How well do first-principles methods describe C3H9Cl4SSb (C2/c)?

Volume: calculated: r2SCAN+rVV10 14.24 Å³/atom | experiment: 14.96 Å³/atom (293 K, diffraction)